DFT results

SCAN gives Bi2O2Se (I4/mmm) (+1.6% biaxial (110) strain at constant perpendicular cell length) a calculated VBM–CBM gap of 0.63 eV.

In experiments on unstrained ClRb (NaCl type, Fm-3m), the band gap is 8.2 eV. DFT (PBEsol) gives ClRb (Pm-3m) (-0.5% isotropic strain within the (110) plane) a calculated VBM–CBM gap of 4.95 eV.

HSE06 hybrid DFT gives Se2Zn (P-3m1) a calculated VBM–CBM gap of 0.00 eV.

In experiments on unstrained RuSi0.5Ge0.5 (alloy, P213), the band gap is 0.2 eV (electrical transport). optB86b-vdW predicts that Ru2GeSi (P21) (-1.6% uniaxial strain along [010]) (remark: doubtful: the gap is so narrow that the bands may be crossed or inverted) has a calculated VBM–CBM gap of 0.09 eV.

WC predicts that AsCaIMg (Pmm2) has a calculated VBM–CBM gap of 1.12 eV.

r2SCAN meta-GGA gives HfO4Zr (Pmmn) (at p = 4.5 GPa) a calculated VBM–CBM gap of 4.76 eV.

HSE06@PBE predicts that Mg4O8PbSi (F-43m) (+3% biaxial (111) strain at constant perpendicular cell length) has a calculated VBM–CBM gap of 2.99 eV.

Measurements on GaN (P63mc) find a band gap of 3.5 eV (2H, 2 K, gap at Gamma). GW (G₀W₀@PBE) predicts that wurtzite GaN (P63mc) has a calculated VBM–CBM gap of 3.27 eV.

rev-vdW-DF2 gives GaMo6P (Pm-3) a calculated VBM–CBM gap of 0.00 eV.

PBEsol+SOC predicts that ScTaIn2As2 (F222) (+2.25% biaxial strain in the (001) plane) has a calculated VBM–CBM gap of 0.00 eV.

LAK gives LaYAl2O6 (R32) (-1% biaxial strain in the (0001) plane) a calculated VBM–CBM gap of 5.12 eV.

DFT (PBEsol) gives SiSn (I-4m2) (at p = 1.5 GPa) a calculated VBM–CBM gap of 0.00 eV.

r2SCAN meta-GGA predicts that CuAlSn2O6 (R3) has a calculated VBM–CBM gap of 0.00 eV.

PBE0@PBE gives W2S3Se (P3m1) a calculated VBM–CBM gap of 1.74 eV.

DFT-LDA gives Ge3Si3P8 (C2) a calculated VBM–CBM gap of 0.00 eV.

DFT (PBE) predicts that Ge8Si5Zr3 (Pmm2) has a calculated VBM–CBM gap of 0.00 eV.

DFT (PBEsol) predicts that ZrTi2PdSi4 (Pm) (+3% uniaxial strain along [010], other dimensions held) has a calculated VBM–CBM gap of 0.00 eV.

Experiment gives Ba0.5Sr0.5TiO3 (alloy, Pm-3m) an optical gap of 3.2 eV (film, spin-coated at 8000 rpm on Si(100), annealed 850 C, reflectance Tauc plot). DFT (PBEsol) gives BaSrTi2O6 (R3m) (-1% biaxial strain in the (0001) plane) a calculated VBM–CBM gap of 2.00 eV.

Experiment gives NNbO (P21/c) a band gap of 2.1 eV (film). GLLB-SC gives NNbO (I41md) (at p = 16 GPa) a calculated VBM–CBM gap of 2.54 eV.

DFT (PBEsol) gives a sheet of PtS2 a calculated VBM–CBM gap of 1.76 eV.

HSE06@PBE gives Br2HNaZn (Pmmm) (fixed NaZnHCl2 cell) a calculated VBM–CBM gap of 2.43 eV.

revPBE predicts that Ni6Pd (Immm) (+1.6% biaxial (010) strain at constant perpendicular cell length) has a calculated VBM–CBM gap of 0.00 eV.

Measurements on Cd2Se3Zn (alloy, P63mc) find a band gap of 1.99 eV (295 K, photoluminescence). HSE06@PBE predicts that Cd2Se3Zn (I-4m2) has a calculated VBM–CBM gap of 1.53 eV.

DFT (PBEsol) gives O6SnSr2Ti (P4/mmm) a calculated VBM–CBM gap of 2.90 eV.

WC gives Ge2Si3 (R3m) (+3.6% shear, axes [11-20] and [0001]) a calculated VBM–CBM gap of 0.26 eV.

Experiment gives Ta2O5 (phase not stated) a band gap of 4.0 eV (approximate). LAK predicts that Ta2O5 (Cmmm) has a calculated VBM–CBM gap of 2.89 eV.

DFT (PBE) predicts that AgAuS (Cmcm) has a calculated VBM–CBM gap of 0.41 eV.

GW (G₀W₀@LDA) predicts that MoS3SeW (P3m1) (-0.8% isotropic strain within the (0001) plane) (remark: doubtful) has a calculated VBM–CBM gap of 1.23 eV.

HSE06@PBE predicts that SrI2 (Pnma) (+1.5% uniaxial strain along [100]) has a calculated VBM–CBM gap of 4.69 eV.

HSE06 hybrid DFT gives ScGaP2O8 (P-4) a calculated VBM–CBM gap of 6.86 eV.

HSE06 hybrid DFT gives TiWO5 (Pm) a calculated VBM–CBM gap of 2.36 eV.

HSE06 hybrid DFT gives NaZnP (P4/nmm) a calculated VBM–CBM gap of 1.81 eV.